Calculated properties

Task: estimate the DFT (PBEsol) result for a Ga-for-Ge substitution (Ga(Ge)) in Mg2SnGeO6 (R3) (substitution level 1/4).
Answer: theoretical maximum gap around the Fermi energy 3.110 eV and theoretical HOMO-LUMO gap 0.000 eV

Experimentally, IrO2 (P42/mnm) has a formation enthalpy of -243 kJ/mol, or -0.838 eV/atom (298 K, Barin thermochemical tables).
Task: estimate the DFT-LDA result for iridium oxide (Pa-3) (remark: doubtful: it includes the strain energy of another functional's geometry).
Answer: formation energy from the elements -1.14 eV/atom

Q: What does DFT (PBEsol) give for a Ga-for-Sn substitution (Ga(Sn)) (site 1 of 2) in epsilon-AuSn2 (substitution level 1/16) (remark: doubtful: the average over energy may be far from the value at the Fermi level itself, and can even change the other way)?
A: The D(E) averaged from about 0.4 eV below to about 0.4 eV above EF is 0.359 states/eV per atom.

Q: What does r2SCAN meta-GGA give for a Cs-for-Ba substitution (Cs(Ba)) in Ba2NaOsO6 (Fm-3m) (substitution level 1/8) (remark: doubtful: it includes the strain energy of another functional's geometry)?
A: The ΔE_sub is 3.53 eV.

In experiments on bulk MgTe (F-43m), the band gap is 3.5 eV (quoted in the Experimental column of Table 1).
Task: estimate the DFT-LDA result for a (10-10)-oriented NiAs-type magnesium telluride surface (7.3 Å slab).
Answer: theoretical Eg^dir 1.917 eV

Task: estimate the DFT-LDA result for SnPb3SSe2Te (Pmmm).
Answer: formation energy from the elements -0.45 eV/atom

Task: estimate the DFT (PBE) result for a neutral Sn interstitial in ZnSnN2 (P-6m2) (32-atom cell).
Answer: D(E) averaged from about 0.4 eV below to about 0.4 eV above EF 0.088 states/eV per atom

Task: estimate the DFT (PBE) result for VMoCoNi3 (C2).
Answer: ρ 8.918 g/cm³, average nearest-neighbor distance 2.531 Å, lattice parameter a 4.438 Å, lattice parameter b 7.676 Å, lattice constant c 4.422 Å and interaxial angle β in the conventional cell 109.2 °